Computed values

Formula & Space group & Case & Functional & Result & experiment \\
\hline
Hg2TeBr3 & C2/m & - & r2SCAN+rVV10 & calculated band gap 0.9 eV & Hg2TeBr3 (P21/c): band gap = 2.03 eV (optical absorption edge) \\
SiHBr3 & P63 & - & HSE06+D3 & calculated least direct gap 6.01 eV; density 3.10 g/cm³; energy above competing phases 8 meV/atom & - \\
potassium lithium manganese sulfide (K$_2$Li$_4$Mn$_3$S$_6$) & Cmm2, #35 & - & r2SCAN meta-GGA & density 2.48 g/cm³; energy above competing phases 71 meV/atom; cohesive energy 3.68 eV/atom & - \\
YCuAsH & P3m1 & - & GGA-PBE & density 6.35 g/cm³; cohesive energy 4.01 eV/atom & - \\
potassium silver cerium bromide (K$_2$AgCeBr$_6$) & Fm$\bar{3}$m, #225 & - & r2SCAN meta-GGA & magnetic moment 0.1 μB per atom & - \\
LiLuBr$_2$Cl$_2$ & P2/c, #13 & gap: HSE06, wavelength: 589, thickness: 500 & r2SCAN+rVV10 with independent particles and HSE06's gap, at long wavelengths & long-wave refractive index by independent particles 1.83; long-wave birefringence by independent particles 0.061 & - \\
hafnium tantalum iridium germanide (Hf$_3$TaIr$_2$Ge$_2$) & Amm2, #38 & - & GGA-PBE & volume 18 Å³ per atom & - \\
Na-Pt-In compound Na$_2$Pt$_2$In & P$\bar{3}$m1, #164 & - & r2SCAN meta-GGA & formation energy -0.4 eV per atom & - \\